According to r²SCAN+D3(BJ), ordered Sn0.5Ge0.5Bi2Se4 in Cm has a formation enthalpy of -0.38 eV per atom. According to DFT-PBEsol, the (010) Hg2ZnTe3 surface in Imm2 (20.6 Å thick layer) (remark: doubtful: it includes the strain energy of another functional's geometry) has a surface energy γ of 0.18 J/m². At the PET-MAD-S 1.6 (machine-learned potential) level, Zn4Te3Se in P-43m shows a bulk modulus of 49 GPa. At the DFT-PBE level, the (110) vacancy-ordered double perovskite Cs2PtBr6 surface (7.8 Å thick layer) shows a theoretical Eg (direct) of 1.668 eV. Experimentally, bulk Cs2PtBr6 (Fm-3m) has an optical gap of 1.88 eV (powder). At the DFT (LDA) level, the (100) beta-Ga2O3 surface in C2/m (12.1 Å thick layer) shows a theoretical VBM–CBM gap of 1.89 eV. As measured, bulk Ga2O3 (β, C2/m) has an optical gap of 4.7 eV (single crystal, (100) face, UV transmission). According to DFT-PBE, Sr2OS in R-3m has an atomic volume of 22.4 Å³/atom. According to PBE+D3(BJ), As3P in Cm has a formation enthalpy of 0.06 eV per atom. According to PBE0, neutral antisite Ga on the In sublattice (Ga_In) (site 2 of 2) in ordered Sc0.4In0.4Ga0.2N in R3m (30-atom host supercell) has a theoretical maximum gap around the Fermi energy of 2.813 eV and a theoretical occupied-unoccupied gap of 2.813 eV.